HSE06@PBE run on Ga3AlAs4 in Cm, No. 8 finished: theoretical band-gap energy = 1.40 eV; vs expt.: Ga0.75Al0.25As (alloy, F-43m): band gap 1.81 eV (film, 300 K, direct, reflectivity)
PET-OMat-S (machine-learned potential) run on Ba2AlTaO6 in P4/mmm, No. 123 finished: second-order elastic constant C44 = 120.0 GPa, Poisson's ratio from the Hill-averaged bulk and shear moduli = 0.230, speed of sound (longitudinal, polycrystalline) = 6.290 km/s, aggregate shear-wave velocity VS = 3.725 km/s, Debye temperature ΘD from the average sound velocity = 519.3 K
GGA-PBE run on SiGe in P63/mmc finished: density of electronic states g(E) within roughly 0.2 eV on either side of the Fermi level = 0.371 states/eV per atom, ⟨vF⟩ = 11.17 10⁵ m/s, Voigt–Reuss–Hill shear modulus = 26.57 GPa, modulus of elasticity (Hill average) = 71.05 GPa, ΔE relative to P3m1 = 312.9 meV atom⁻¹, Poisson's ratio from the Hill-averaged bulk and shear moduli = 0.337
PET-MAD-S 1.6 (machine-learned potential) run on PbHg2S2Se in P3m1, No. 156 (remark: without LO-TO splitting) finished: ω_max(Γ) = 265 1/cm
PBE+D3(BJ) run on MoSeTe in R3m, No. 160, under biaxial strain of -1.2% in the (0001) plane (remark: without LO-TO splitting) finished: ω_max(Γ) = 322 1/cm
GGA-PBEsol run on Sn2FeNbO6 in P4/mmm, at 1.5 GPa finished: lattice parameter a = 3.922 Å, c lattice constant = 7.753 Å, density ρ = 6.715 g/cc, mean nearest-neighbour distance = 2.064 Å, minimum distance from Fe to its nearest neighbors = 1.901 Å, longest Fe bond length in the first coordination shell = 1.961 Å
GGA-PBEsol run on ScAl2BN4 in P3m1, No. 156 finished: atomic volume = 10.3 Å³ per atom
PET-MAD-S 1.6 (machine-learned potential) run on KSbSe2 in P2/c, No. 13, under biaxial strain of -3% in the (100) plane finished: atomic volume = 32.0 Å³ per atom; vs expt.: unstrained KSbSe2 (P-1): volume 30.48 Å³/atom (diffraction)
GGA-PBEsol run on In4NAs2Sb in Pmm2, No. 25 finished: atomic volume = 25.8 Å³ per atom
GGA-PBE run on Hf3SiO8 in C2/m finished: minimum distance from O to its nearest neighbors = 1.828 Å, longest O bond length in the first coordination shell = 2.111 Å
GGA-PBEsol run on tetragonal SrTiO3, +3% [001] uniaxial strain finished: theoretical minimum direct band gap = 1.983 eV; vs expt.: unstrained SrTiO3 (I4/mcm): band gap 3.2 eV (single crystal, 4.2 K, spectroscopic ellipsometry)
PBE+D3(BJ) run on BaCa3O4 in C2/m, No. 12, under biaxial strain of -1.5% in the (010) plane finished: strain energy per atom = 4.201 meV atom⁻¹, avg. in-plane stress (+ = tension) = -2.876 GPa